Simulation summary

ThSi2-type BaGe2 (I41/amd) by B3LYP -> energy of formation -0.50 eV per atom
kesterite-type SnZnCu₂S₄ by optB86b-vdW -> energy of formation -0.49 eV per atom [expt.: formation enthalpy -468 kJ/mol (at 298 K, by reaction calorimetry from simple sulphides)]